According to r²SCAN, Cr1 Mn1 Se2 (C2/m) has a largest atomic moment of 4.35 μB, a magnetisation of 0.00 T and a lead of parallel spins over the best other order of -112 meV per magnetic atom.
As measured, As1 Cr1 La1 O1 (P4/nmm) has an ordered moment of 1.568 μB (for Cr, 295 K, neutron powder diffraction at room temperature). At the r²SCAN level, As1 Cr1 La1 O1 (P4/nmm) shows a largest atomic moment of 3.09 μB, a magnetisation of 0.00 T, a size of the spin polarisation at Fermi level of 0.0 % and a lead of parallel spins over the best other order of -171 meV per magnetic atom.